{"compound": "B1 lithium chloride", "system": "+1% (111) biaxial strain", "method": "DFT-PBEsol", "elastic strain energy [meV/atom]": 0.602, "avg. in-plane stress (+ = tension) [GPa]": 0.744}
{"compound": "PtCo3Si4", "space_group": "Amm2", "system": "+1.5% biaxial strain in the (010) plane", "method": "DFT-r2SCAN", "electronic DOS in a window of about ±0.2 eV centered on the Fermi energy [states/eV per atom]": 0.310, "electron spin polarization in an energy window around EF [%]": -38.76, "maximum local spin moment [μ_B]": 0.793}
{"compound": "ordered Ta0.5Nb0.5N", "space_group": "No. 44", "method": "DFT-r2SCAN", "E_f [eV atom⁻¹]": -1.37}
{"compound": "Mg3ZnS4", "space_group": "Cm", "method": "DFT-PBE", "static relative permittivity": 7.5}
{"compound": "Fe4CoO5", "space_group": "I4/mmm", "system": "+4.5% shear strain between [110] and [001]", "method": "DFT-PBEsol", "magnetic moment [μ_B/atom]": 1.90}
{"compound": "Zn2SeTe", "space_group": "P3m1", "system": "+1% uniaxial strain along [0001]", "lab value": "unstrained ZnSe0.5Te0.5 (alloy, F-43m): band gap = 2.3 eV", "method": "HSE06@PBE", "computed band-gap energy [eV]": 1.19}
{"compound": "ThPb", "space_group": "R-3m", "lab value": "ThPb (I41/amd): volume = 29.15 Å³/atom (diffraction)", "method": "DFT-r2SCAN", "atomic volume [Å³ per atom]": 30.4}
{"compound": "Mg2AgCd", "space_group": "No. 225", "system": "+1% uniaxial deformation along [111]", "method": "DFT-PBEsol", "atomic volume [Å³ per atom]": 19.0}
{"compound": "InGaAl2N4", "space_group": "No. 8", "system": "-2% (001) biaxial strain", "method": "DFT-PBEsol", "CBM effective mass [m_0]": 0.20}
{"compound": "ZnFeGa4O8", "space_group": "No. 216", "system": "at p = 9 GPa", "method": "revTPSS", "remark": "doubtful", "electronic DOS in a window of about ±0.4 eV centered on the Fermi energy [states/eV per atom]": 0.199, "electron spin polarization in an energy window around EF [%]": -95.79}
{"compound": "LuYO3", "space_group": "No. 156", "method": "DFT-PBEsol", "CBM effective mass [m_0]": 0.80}
{"compound": "IrCu3Al8", "space_group": "C222", "system": "+3% biaxial strain in the (001) plane, other dimensions held", "method": "PW91", "electronic DOS in a window of about ±0.4 eV centered on the Fermi energy [states/eV per atom]": 0.409}
{"compound": "CoMnP", "space_group": "No. 62", "method": "DFT-PBEsol", "electronic DOS in a window of about ±0.4 eV centered on the Fermi energy [states/eV per atom]": 0.541, "maximum local spin moment [μ_B]": 2.578, "structural energy difference relative to the P-62m form [meV/atom]": -34.54}
{"compound": "PtSe", "space_group": "P42/mmc", "method": "DFT-PBEsol", "E_f [eV atom⁻¹]": -0.26}
{"compound": "Al2SeS", "space_group": "Pmn21", "method": "DFT-PBE", "atomic volume [Å³ per atom]": 25.4}
{"compound": "AuAl", "space_group": "No. 65", "method": "DFT-PBEsol", "atomic volume [Å³ per atom]": 16.5}
{"compound": "t-hafnia", "system": "-1% uniaxial deformation along [001]", "lab value": "unstrained HfO2 (amorphous): band gap = 5.7 eV (electron energy loss spectroscopy)", "method": "GW (G0W0 from PBE)", "computed band-gap energy [eV]": 6.03}
{"compound": "WSnS4", "space_group": "No. 74", "method": "PET-OMat-S (machine-learned potential)", "atomic volume [Å³ per atom]": 23.7}
{"compound": "MgCdSn2P4", "space_group": "No. 82", "system": "+2% (001) biaxial strain", "method": "HSE06@PBE", "computed band-gap energy [eV]": 1.46}
{"compound": "Mo3Si5C8", "space_group": "P3m1", "system": "+1.5% biaxial strain in the (0001) plane, other dimensions held", "method": "PET-MAD-S 1.6 (machine-learned potential)", "elastic strain energy [meV/atom]": 7.681, "avg. in-plane stress (+ = tension) [GPa]": 7.092}
{"compound": "Ge2SnTiO6", "space_group": "Fm-3m", "system": "at 3 GPa", "method": "PBEsol+SOC", "atomic volume [Å³ per atom]": 11.9}
{"compound": "InAl2As3", "space_group": "P3m1", "system": "-3% biaxial strain in the (0001) plane, other dimensions held", "method": "DFT-r2SCAN", "computed band-gap energy [eV]": 1.17}
{"compound": "Ta2Nb3P5", "space_group": "C2/m", "method": "DFT-r2SCAN", "average distance from the P site to its 6 nearest neighbors [Å]": 2.549}
{"compound": "Zr3HfO8", "space_group": "P-4m2", "system": "-1% biaxial strain in the (001) plane", "method": "PET-OMat-S (machine-learned potential)", "elastic strain energy [meV/atom]": 3.948, "avg. in-plane stress (+ = tension) [GPa]": -5.575}